First-principles data

According to SevenNet-0 (machine-learned potential), Ta2S5 [Cmmm] (remark: without LO-TO splitting) has a top zone-centre optical mode of 414 1/cm. At the SevenNet-0 (machine-learned potential) level, O2PbTeTi [P4/mmm] (remark: without LO-TO splitting) shows a top zone-centre optical mode of 314 1/cm. According to DFT (PBEsol), AsGa6P2Sb3 [Pm] (remark: without LO-TO splitting) has a top zone-centre optical mode of 338 1/cm. At the PBE+D2 level, AlN [Fm-3m] (-0.8% biaxial strain in the (111) plane) (remark: without LO-TO splitting) shows a top zone-centre optical mode of 480 1/cm. Experimentally, AlN (F-43m) has a highest zone-centre phonon of 646 cm⁻¹ (film, infrared spectroscopic ellipsometry).